Simulation summary

When HfSnPtSe₆ (hafnium tin platinum selenide) [P3m1] (+2% uniaxial strain along [1-100], other dimensions held) is calculated with DFT-LDA, the calculated electronic band gap is 0.00 eV. We ran DFT (PBEsol) on MgGeN₂ [R3m] (at 15 GPa) and found that its calculated direct gap Eg,dir is 0.603 eV. Measurements on MgGeN2 (Pna21) find a band gap of 4.28 eV (film, optical transmittance). When CaFCl [P6₃/mmc] (-1% biaxial strain in the (11-20) plane) is calculated with HSE06@PBE, the calculated electronic band gap is 7.19 eV. When cubic perovskite CsCdF₃ is calculated with DFT-LDA (remark: without LO-TO splitting), the highest optical phonon frequency at Γ is 422 cm^-1. When CaF2-type PtAl₂ is calculated with RPBE, the mean atomic volume is 17.9 A^3/atom. As measured, PtAl2 (Fm-3m) has a volume of 17.20 Å³/atom (diffraction). When AuCu3-type ThSn₃ (-2% biaxial strain in the (001) plane) is calculated with rSCAN (remark: doubtful), the strain-induced change in total energy is 3.798 meV/atom. We ran PET-OMat-S (machine-learned potential) on TaNbCN [Pmm2] (+1.2% biaxial strain in the (010) plane) (remark: without LO-TO splitting) and found that its highest optical phonon frequency at Γ is 605 cm^-1. When T2-V₅B₂Si (-2% biaxial strain in the (001) plane) is calculated with DFT (r2SCAN), the mean atomic volume is 10.8 A^3/atom. In the lab, unstrained V5B2Si (I4/mcm) shows a volume of 11.38 Å³/atom (diffraction). When Mn₃P₂O₈ [P2₁/c] is calculated with DFT (r2SCAN), the magnetic moment is 0.39 μB per atom. When C15 SrPt₂ (on the lattice of BaPt2) is calculated with DFT (PBEsol), the density of states within about 0.2 eV of the Fermi energy is 0.689 states/eV per atom, the polycrystalline shear modulus in the Voigt-Reuss-Hill approximation is 48.24 GPa, the Hill-averaged Young's modulus is 125.4 GPa, the c11 is 156.9 GPa, the c12 is 78.31 GPa and the c44 is 55.31 GPa. We ran WC on AlN (aluminum nitride) and found that its calculated direct gap Eg,dir is 3.967 eV. When AlN (P63mc) is measured, the band gap is 6.19 eV (7 K). When ordered Ga₀.₅Al₀.₅P [Pmm2] is calculated with PET-MAD-S 1.6 (machine-learned potential), the mean atomic volume is 20.4 A^3/atom. When Sc₂TaVO₈ (scandium tantalum vanadium oxide) [I4̄] (-3% biaxial strain in the (001) plane) is calculated with DFT (r2SCAN) (remark: doubtful), the mh* (harmonic average over directions) is 2.251 mₑ and the strain-induced change in total energy is 26.81 meV/atom. When a sheet of WSSe (-1% biaxial strain in its plane) is calculated with DFT (r2SCAN) (remark: without LO-TO splitting), the highest optical phonon frequency at Γ is 423 cm^-1. We ran DFT-LDA on B1 BaO (at 2 GPa) and found that its mh* (harmonic average over directions) is 0.895 mₑ. When ordered GaP₀.₂₅Sb₀.₅As₀.₂₅ [Pm] is calculated with DFT (PBEsol), the polycrystalline shear modulus in the Voigt-Reuss-Hill approximation is 37.76 GPa, the Hill-averaged Young's modulus is 93.89 GPa, the ν_VRH is 0.243, the Vickers hardness predicted by an empirical model is 5.702 GPa, the longitudinal sound speed in the polycrystalline material is 4.590 km s⁻¹ and the transverse acoustic velocity vT in polycrystalline form is 2.674 km s⁻¹. When AgSnN (silver tin nitride) [P6₃mc] is calculated with SevenNet-0 (machine-learned potential), the mean atomic volume is 17.0 A^3/atom. When Fe₂CuSb (iron copper antimonide) [I4̄2m] is calculated with DFT (PBE), the largest single-site spin moment (m_max) is 2.450 μB. When cubic BaZrO3 [Pm-3m] (+3% biaxial strain in the (001) plane) is calculated with AM05, the strain-induced change in total energy is 26.69 meV/atom and the average in-plane stress (tensile positive) is 9.166 GPa. When Gd₂SCl₄ [C2/c] is calculated with PBE+U, the calculated lowest unoccupied minus highest occupied band energy on the Brillouin-zone sampling grid (can exceed the band gap, 0 if smaller than 0.1 eV) is 3.34 eV. We ran DFT (PBE) on alpha-Cr₂O₃ and found that its magnetic moment is 0.00 μB per atom. When a 2D sheet of SnSSe is calculated with MS2, the EA is 5.04 eV. We ran B3LYP on rock-salt CaS [Fm3̄m] (+1% uniaxial strain along [001]) and found that its calculated direct gap Eg,dir is 4.789 eV. Measurements on unstrained CaS (Fm-3m) find a smallest direct gap of 5.34 eV. We ran WC on CoAl₂ intermetallic [P3̄m1] (at 4 GPa) and found that its density of states within about 0.2 eV of the Fermi energy is 0.610 states/eV per atom, its ⟨vF⟩ is 4.549 10⁵ m/s, its spin polarization near the Fermi level is -0.01 % and its largest single-site spin moment (m_max) is 0.384 μB.